spinel ZnCr2S4 (space group Fd-3m) by r2SCAN0 -> bulk modulus K 101 GPa [experiment: bulk modulus 96 GPa (300 K, synchrotron powder XRD in a diamond anvil cell with helium)]
BaMn₂P₂ (space group I4/mmm, no. 139) by r2SCANh -> Debye temperature TD 319 K [experiment: Debye temperature 348 K (ThCr2Si2-type tetragonal, single crystal, calorimetric, low-temperature heat capacity)]
orthorhombic CaBr₂ by r2SCAN+D3 -> cell length a 6.504 Å, cell parameter along the b axis 6.900 Å, c-axis lattice parameter 4.304 Å [experiment: a = 6.584, b = 6.871, c = 4.342 Å (diffraction, on the paper's own axes)]
SrFe₂As₂ (space group I4/mmm, no. 139) by vdW-DF-cx -> spin contribution to the Fe magnetic moment 1.51 μB [experiment: ordered moment 0.94 μB (for Fe)]
2H-MoSe₂ by PBEsol -> polycrystalline shear modulus G 31.8 GPa, effective isotropic Young modulus Y 75.5 GPa, aggregate Poisson's ratio 0.188, C11 182 GPa, C12 40.3 GPa, C13 7.1 GPa [experiment: C11 191 GPa (single crystal, micro-Brillouin light scattering), C12 49 GPa (single crystal, micro-Brillouin light scattering)]
WAl4 (space group Cm) by r2SCAN -> cell length a 5.244 Å, cell parameter along the b axis 17.699 Å, c-axis lattice parameter 5.206 Å, interaxial angle β 99.88 deg
Na₂CdGe₂Se₆ (space group Cc, no. 9) by rev-vdW-DF2 -> cell length a 7.584 Å, cell parameter along the b axis 13.306 Å, c-axis lattice parameter 12.188 Å, interaxial angle β 98.32 deg
HgCr2S4 (space group Fd-3m) by PBE -> ΔHf -0.58 eV atom⁻¹